Calculated properties

r²SCAN predicts that ZnPb₃Se₄ (No. 123) has a volume of 27 Å³ per atom. GFN1-xTB (tight binding) gives Ge₅Si₃ (No. 8) (biaxial ε∥ = -1%, (010) plane) a volume of 23 Å³ per atom. PET-OMat-S (machine-learned potential) predicts that TiHf₃O₈ (No. 215) has a volume of 11 Å³ per atom. LDA predicts that PbHgCs₂Se₄ (No. 82) has a volume of 34 Å³ per atom. GGA-PBEsol predicts that Co₃Fe₂Mn (No. 123) has a volume of 11 Å³ per atom. GGA-PBEsol gives AlPt₂Co₂ (No. 12) a volume of 13 Å³ per atom. rSCAN gives Sc2SbP (P63/mmc) a volume of 22 Å³ per atom. GGA-PBEsol gives Cu2ZnSiS2Se2 (Fmm2) (at 6 GPa) a volume of 18 Å³ per atom. r²SCAN predicts that PtK₂Sb₂ (No. 63) has a volume of 33 Å³ per atom. GGA-PBEsol predicts that BaCdBO3F (P-6) has a volume of 15 Å³ per atom. GGA-PBEsol gives PbCs₂GeBr₆ (No. 148) (at a pressure of 3 GPa) a volume of 33 Å³ per atom. HSE gives RuGa2 (P4/mmm) a volume of 17 Å³ per atom. PET-OMat-S (machine-learned potential) gives TlCdAsSe (No. 160) a volume of 31 Å³ per atom. r²SCAN predicts that KRb₅SOTe (No. 99) has a volume of 45 Å³ per atom. LDA predicts that Bi₂CaAg₄ (No. 166) has a volume of 22 Å³ per atom. AM05 gives GaTa₂C MAX phase (No. 194) (biaxial ε∥ = -1.2%, (0001) plane) a volume of 14 Å³ per atom. SevenNet-l3i5 (machine-learned potential) gives NbIrNiZn (I-4m2) a volume of 14 Å³ per atom. HSE predicts that Cu₄Cs₄Te₃Se (No. 8) has a volume of 42 Å³ per atom. HSE predicts that Sn₂Cd₂HgTe₅ (No. 44) has a volume of 30 Å³ per atom. GGA-PBEsol predicts that Ti₃MgC (No. 221) has a volume of 15 Å³ per atom. BEEF-vdW predicts that titanium monoselenide (TiSe) (No. 187) has a volume of 17 Å³ per atom. In the lab, TiSe (P63/mmc) shows a volume of 17.06 Å³/atom (diffraction). vdW-DF3-opt2 predicts that RbSrCO3F (P-6m2) has a volume of 16 Å³ per atom. Experiment gives it a volume of 16.65 Å³/atom (293 K, diffraction). GGA-PBEsol predicts that Ca₂Zn₂GeSn (No. 187) has a volume of 22 Å³ per atom. r²SCAN+SOC predicts that In₄CuNi (No. 123) has a volume of 20 Å³ per atom. rSCAN predicts that Sc₂TeSe (No. 187) (+1.5% [0001] uniaxial strain) has a volume of 23 Å³ per atom. GGA-PBEsol predicts that RbCsSeF₆ (No. 156) has a volume of 18 Å³ per atom. PET-OMAD-S (machine-learned potential) gives GaIn₂SbAs₂ (No. 44) a volume of 28 Å³ per atom. PET-OMat-S (machine-learned potential) predicts that gallium antimonide-I (biaxial ε∥ = +0.8%, (111) plane) has a volume of 30 Å³ per atom. MACE-MPA-0 (machine-learned potential) predicts that La2SbO2 (I4/mmm) has a volume of 23 Å³ per atom. GGA-PBEsol predicts that SnCs₂Cl₃Br (No. 107) has a volume of 38 Å³ per atom. HSE gives Al₃NiIr₂Ti₃ (No. 189) (biaxial ε∥ = +1.5%, (0001) plane) a volume of 15 Å³ per atom. HSE gives AlRuNb (No. 63) a volume of 16 Å³ per atom.